Computed values

- Cu2NiF8 [P2/c, #13]: r2SCAN+U calculated band gap 1.21 eV
- YCuTeS [Pnma, #62]: HSE calculated band gap 1.69 eV
- Ti4MoNi3 [Cmcm, #63]: r²SCAN calculated band gap 0.00 eV
- GeS3 [P1, #1]: r2SCAN+rVV10 calculated band gap 2.54 eV [expt.: GeS3 (amorphous): optical gap = 2.73 eV]
- Mn2O3(OH) [Pm, #6]: r2SCAN+U calculated band gap 1.15 eV
- Sr2ZnSiS5 [P21/c, #14]: r2SCAN+rVV10 calculated band gap 3.42 eV
- LaBiOSeS [P4/nmm, #129]: HSE06 with spin-orbit coupling calculated band gap 0.69 eV [expt.: band gap = 0.5 eV (polycrystal, diffuse reflectance)]
- ZrTaN3 [Pnma]: r²SCAN calculated band gap 1.46 eV